Bi2InS4I (C2/m), +3% biaxial strain in the (001) plane
functional: HSE06
calculated direct gap E$_{g}$,dir: 2.044 eV

NaBrF$_{2}$ (R$\bar{3}$m, rhombohedral), at p = 15 GPa
functional: PBEsol+D3
calculated direct gap E$_{g}$,dir: 0.332 eV

ordered Ga$_{0.25}$Al$_{0.75}$P (P$\bar{4}$3m, cubic)
functional: HSE06@PBE
calculated direct gap E$_{g}$,dir: 2.314 eV

Ba3SrPb2O8 (Amm2)
functional: DD-PBE0
calculated direct gap E$_{g}$,dir: 2.917 eV

TiSi$_{2}$O$_{6}$ (C2, monoclinic)
functional: HSEsol
calculated direct gap E$_{g}$,dir: 6.056 eV

C6H4F4Br2P2 (P-1), at 3 GPa
functional: LDA
calculated direct gap E$_{g}$,dir: 2.717 eV

MgSnPSb (I2$_{1}$2$_{1}$2$_{1}$, orthorhombic)
functional: LDA
calculated direct gap E$_{g}$,dir: 0.374 eV

NaAgO$_{2}$ (Pmmm, orthorhombic)
functional: MGGAC
calculated direct gap E$_{g}$,dir: 1.361 eV

ZnIn$_{2}$GeO$_{6}$ (R3, rhombohedral), uniaxial [0001] strain of -0.8%
functional: HSE06
calculated direct gap E$_{g}$,dir: 3.394 eV
strain energy: 0.511 meV atom⁻¹
σ (uniaxial, tension positive): -1.473 GPa

Ba$_{2}$HfZrF$_{12}$ (C222, orthorhombic), biaxially strained by +1.5% in the (100) plane, cell otherwise fixed
functional: M08-SO
calculated direct gap E$_{g}$,dir: 12.22 eV

In$_{3}$Al$_{2}$B$_{3}$P$_{8}$ (P222, orthorhombic)
functional: r2SCAN
calculated direct gap E$_{g}$,dir: 0.779 eV

PbO$_{2}$ (Pnma, orthorhombic), -0.75% (010) biaxial strain
functional: TASK
remark: doubtful: the gap is so narrow that the bands may be crossed or inverted
calculated direct gap E$_{g}$,dir: 0.251 eV

Y$_{3}$ScGa$_{4}$O$_{12}$ (Pm, monoclinic)
functional: r2SCANh
calculated direct gap E$_{g}$,dir: 5.720 eV

C$_{16}$H$_{6}$Cl$_{2}$N$_{4}$ (P2$_{1}$/c, monoclinic), at p = 2 GPa
functional: RS-DDH
calculated direct gap E$_{g}$,dir: 2.757 eV

YAP (YAlO$_{3}$), +1% (001) biaxial strain
functional: PBEsol
calculated direct gap E$_{g}$,dir: 5.754 eV

C$_{24}$H$_{18}$N$_{6}$ (P$\bar{1}$, triclinic), at p = 0.5 GPa
functional: optB86b-vdW
calculated direct gap E$_{g}$,dir: 0.241 eV

orthorhombic MgSiN$_{2}$
functional: DD-RSH-CAM
calculated direct gap E$_{g}$,dir: 6.869 eV
experimental value: MgSiN2 (Pna21): smallest direct gap = 6.35 eV (film, optical transmittance)

Ge2C3 (C2/m), on the lattice of Si2C3
functional: r2SCAN
calculated direct gap E$_{g}$,dir: 0.842 eV

RhTeCl (C2/m, monoclinic)
functional: HLE17
calculated direct gap E$_{g}$,dir: 1.219 eV
experimental value: band gap = 0.7 eV (295 K, transmission EELS excitation onset)

Cu$_{2}$HgSiSe$_{4}$ (I$\bar{4}$2m, tetragonal)
functional: r2SCAN0
calculated direct gap E$_{g}$,dir: 1.897 eV

GeSi$_{5}$ (P$\bar{3}$m1, trigonal), uniaxial [0001] strain of +2%
functional: GW (G0W0 from PBEsol)
calculated direct gap E$_{g}$,dir: 1.748 eV

C$_{4}$O$_{2}$Se$_{4}$ (P2$_{1}$/c, monoclinic), +1.5% (010) biaxial strain
functional: r2SCAN+D3(BJ)
calculated direct gap E$_{g}$,dir: 2.761 eV

Ga$_{2}$Se$_{2}$Te (I4$_{1}$md, tetragonal)
functional: optB88-vdW
calculated direct gap E$_{g}$,dir: 1.629 eV

BaBiNaO$_{6}$Ti (F$\bar{4}$3m)
functional: evGW0@r2SCAN
calculated direct gap E$_{g}$,dir: 2.814 eV